First-principles data

DFT-PBEsol run on rock-salt CaTe [#225], at 1.5 GPa finished: volume per atom = 30.1 A^3/atom [experimental value: CaTe (Fm-3m) at ambient pressure: volume 31.93 Å³/atom (diffraction)]
DFT-PBE run on GeSi7 [#160] finished: volume per atom = 20.8 A^3/atom
DFT (r2SCAN) run on TiVSi2 [P4/mmm] finished: volume per atom = 15.4 A^3/atom
DFT-PBE run on baddeleyite (ZrO2) finished: volume per atom = 12.0 A^3/atom [experimental value: volume 11.74 Å³/atom (diffraction)]
PET-OMat-S (machine-learned potential) run on AlPO4 [#82] finished: volume per atom = 16.1 A^3/atom [experimental value: AlPO4 (P3121): volume 12.89 Å³/atom (diffraction)]
DFT-PBE run on face-centered cubic Rh finished: volume per atom = 14.1 A^3/atom [experimental value: volume 13.75 Å³/atom (diffraction)]
rSCAN run on PtS [P42/mmc], at 3 GPa finished: volume per atom = 18.3 A^3/atom [experimental value: PtS (P42/mmc) at ambient pressure: volume 18.36 Å³/atom (diffraction)]
SevenNet-0 (machine-learned potential) run on MoZrTiN3 [I4mm] finished: volume per atom = 10.7 A^3/atom